First-principles data

Boltzmann equation in PET-MAD, on a structure that the potential relaxed and DFT didn't run on Ca2HgF6 (space group No. 71), temperature: 300 finished: coherence fraction κ_C/κ_L at 300 K (MLIP, BTE) = 24 %, four-phonon scattering fraction for heat-carrying phonons at 300 K (BTE, MLIP) = 11 %, κ-weighted median phonon MFP (MLIP, BTE, 300 K) = 6.5 nm
r²SCAN+rVV10 run on 2H-tantalum disulfide finished: formation energy per atom = -1.21 eV/atom [experimental value: formation enthalpy -354 kJ/mol, or -1.223 eV/atom (powder, Kubaschewski's thermochemical tables)]
r2SCAN run on BaPt2Cu2 (space group No. 139) finished: mass per unit volume = 10.97 g/cm3, cohesive energy (E_coh) = 4.58 eV/atom, total DOS at the Fermi energy = 0.375 per eV per atom
r²SCAN+rVV10 run on RbHgAuSe2 (space group Cmme) finished: highest hole effective mass in any crystal direction = 2.79 m_e, vertical energy spacing from the valence band edge to the next band below = 0.25 eV, smallest splitting between the lowest and next conduction bands near the conduction band minimum = 0.39 eV, closest approach in energy of the top valence band to the next lower band around the VBM = 0.18 eV
r2SCAN run on NbP5O15 (space group No. 5) (remark: without LO-TO splitting) finished: maximum zone-center phonon frequency (no LO-TO splitting) = 1367 cm-1
r2SCAN run on ScCuSn (space group No. 216) finished: spin polarization of the current (negative for minority spin) = 0.0 %, minimum plasma energy ħω_p over all directions = 1.49 eV, highest Drude plasma frequency along any direction = 1.49 eV, ρλ product = 76.5 10⁻¹⁶ Ω m², (ρλ)_min (best transport axis) = 76.5 10⁻¹⁶ Ω m², resistivity × electron MFP, worst axis = 76.5 10⁻¹⁶ Ω m²
derived from G0W0 from r²SCAN run on chalcopyrite zinc germanium arsenide, start: r²SCAN finished: computed absolute deviation of the G₀W₀ quasiparticle gap from 0.8 eV = 0.22 eV
linear response in r²SCAN run on tetragonal tin monophosphide finished: total EPC strength = 0.37
HSE06+D3 run on GaTeI (space group No. 58) finished: volume = 32.7 A^3/atom
r²SCAN+rVV10 run on NaCuS (space group No. 62) finished: computed Kane energy parameter of the lowest vertical band-to-band transition = 0.00 eV
time-dependent LDA run on Cs2LiAlBr6 (space group No. 225) finished: position of the main maximum of −Im(1/ε) in TD-DFT = 20.3 eV
isotropic Eliashberg theory in r²SCAN run on Sc2BeZn (space group No. 225) finished: isotropic Eliashberg T_c (r2SCAN) = 0.2 K
r2SCAN run on sodium magnesium fluoride (space group No. 161) finished: total magnetic moment per atom = 0.00 μB per atom
r2SCAN run on NaScAs2O7 (space group No. 5) finished: mass per unit volume = 3.81 g/cm3, decomposition energy ΔE_d (compound minus competing phases) = -23 meV per atom, cohesive energy (E_coh) = 4.91 eV/atom
r²SCAN+rVV10 run on CsScCl3 (space group P63/mmc) finished: abs((N_↑ − N_↓)/(N_↑ + N_↓)) at E_F = 45 %
r2SCAN run on Rh4Ge3Te5 (space group No. 146) finished: volume = 20.6 A^3/atom
r2SCAN run on Au2InAl2 (space group No. 139) finished: total solar absorptance of a smooth, flat surface = 20 %, localised surface plasmon Q factor (−ε_1/ε_2) for 633 nm light = 1.19, reflectivity R(λ = 633 nm) = 79 %, light transmittance τ_v of a layer of thickness 10 nm under daylight illumination = 21 %, variation of reflectance R with polarisation at 633 nm = 12 points, second-highest principal plasma energy divided by the highest = 1
r²SCAN+rVV10 run on TaOI2 (space group No. 12) finished: mass per unit volume = 6.97 g/cm3, decomposition energy ΔE_d (compound minus competing phases) = -15 meV per atom, cohesive energy (E_coh) = 5.00 eV/atom
r²SCAN+rVV10 with independent particles and HSE06's gap, where absorption reaches 1 per μm run on Sr2CuSbI2 (space group No. 160) (remark: by direct transitions alone, 0.87 eV above the indirect gap) finished: photon energy at α = 1 × 10⁴ cm⁻¹ = 1.95 eV
HSE06 run on LiSbS2 (space group No. 227) finished: computed band gap E_g = 1.96 eV
r2SCAN run on Ca3HgC2 (space group No. 123) finished: mass per unit volume = 4.18 g/cm3, cohesive energy (E_coh) = 3.96 eV/atom, total DOS at the Fermi energy = 0.48 per eV per atom
r2SCAN run on NaInO (space group No. 63) finished: formation energy per atom = -1.28 eV/atom
full matrix elements in PBEsol, on HSE06's bands run on LiSmS2 (space group R-3m), carriers: both finished: full-matrix-element electron mobility = 78 cm2/V·s, μ_h from full matrix elements = 20 cm2/V·s
r²SCAN+D3 run on SbF3 (space group Pnma) finished: mass per unit volume = 4.77 g/cm3, decomposition energy ΔE_d (compound minus competing phases) = -78 meV per atom [experimental value: SbF3 (orthorhombic, Ama2): density 4.379 g/cm³ (294 K)]
DD-r²SCANH with spin-orbit coupling run on K2Pb2O3 (space group I213) finished: computed band gap E_g = 2.31 eV
r2SCAN run on calcium carbonate (space group No. 2) finished: total magnetic moment per atom = 0.00 μB per atom
a symmetry test for piezoelectricity run on Rb3TbF6 (space group P21/c) finished: magnitude of d_33 along [001] = 0.0 pC/N, maximum electromechanical coupling coefficient k_t² = 0.0 %, maximum longitudinal piezoelectric coefficient d_33 = 0.0 pC/N, e_33,max = 0.00 C/m², max. clamped-film piezoelectric constant e31,f = 0.00 C/m², highest longitudinal piezoelectric g constant = 0 mV m/N
a learned potential, quasi-harmonic to first order, on a structure that the potential relaxed and DFT didn't run on PdPt4Cd4 (space group I4/mmm) finished: average linear thermal expansion coefficient at 300 K (machine-learning potential) = 12.1 ppm/K, mean linear thermal expansion coefficient from 300 to 1000 K predicted by a machine-learning potential = 12.4 ppm/K, mean Grüneisen constant at 300 K using a machine-learned force field = 2.45, thermal pressure coefficient αK_T at 300 K (MLIP) = 6.01 MPa/K, α_a(300 K) from a machine-learned interatomic potential = 12.5 ppm/K, b-axis CTE at 300 K (ML potential) = 12.5 ppm/K
HSE06+D3 run on LiCd2BrCl4 (space group No. 160) finished: total magnetic moment per atom = 0.00 μB per atom
r²SCAN+rVV10 run on K2Ni3As3 (space group No. 187) finished: volume = 21.2 A^3/atom
r2SCAN run on NiPdZn2 (space group P4/mmm) finished: formation energy per atom = -0.39 eV/atom
r2SCAN run on ScSbO4 (space group No. 109) finished: volume = 11.8 A^3/atom